DFT results

| Formula | Space group | Functional | Cell volume per atom [A^3/atom] | experiment |
|---|---|---|---|---|
| monoclinic La2PdIn2 | C2/m, no. 12 | PBEsol | 27.8 | - |
| powellite (CaMoO4) | - | mBEEF | 13.5 | volume = 12.99 Å³/atom (298 K, diffraction) |